Simulation summary

1. Na2HgO2 [I4/mmm], +2.4% biaxial strain in the (001) plane: DFT-LDA V/N 14.7 A^3/atom; vs observed: unstrained Na2HgO2 (I4/mmm): volume 15.49 Å³/atom (diffraction)
2. Cu4SeTe3 [P4mm, No. 99]: vdW-DF-cx ΔHf 0.05 eV per atom
3. TaNbCN [Cm], +1.2% uniaxial strain along [100]: PET-MAD-S 1.6 (machine-learned potential) V/N 11.2 A^3/atom
4. Pb2HfTiO6 [P4/mmm, No. 123], under 20 GPa: GGA-PBEsol unit-cell edge length a 3.919 Å, unit-cell edge length c 7.761 Å, theoretical density 10.26 g/cm3, mean nearest-neighbor separation 2.078 Å, shortest Pb–neighbor distance in the first coordination shell 2.701 Å, largest Pb–ligand distance in the first coordination shell 2.815 Å
5. face-centered cubic elemental ruthenium: r²SCAN+rVV10 density of states within about 0.2 eV of the Fermi energy 1.029 states/eV per atom, average band velocity magnitude at EF 7.118 10⁵ m/s, modulus of rigidity (Hill average) 196.2 GPa, VRH Young's modulus 493.9 GPa, elastic stiffness constant C11 511.3 GPa, elastic stiffness constant C12 256.1 GPa; vs observed: Ru (P63/mmc): Young's modulus 410 GPa (polycrystal, as cast); Ru (hcp, P63/mmc): shear modulus 173 GPa
6. GeSiO4 [P321, No. 150], (0001)-plane biaxial strain: -0.8%: rigid-ion Morse (force field) ΔE vs. the undeformed cell 0.997 meV/atom, mean in-plane stress (negative in compression) -1.119 GPa
7. HfSi3C4 [P3m1, No. 156]: GFN1-xTB (tight binding) (remark: doubtful: the cell is unstable against strain in DFT) compression modulus 162 GPa
8. cubic K2SiF6 [Fm-3m]: HSEsol calculated bandgap energy 9.75 eV; vs observed: optical gap 9.6 eV (powder, 7.3 K, exciton peak in synchrotron VUV luminescence excitation spectrum)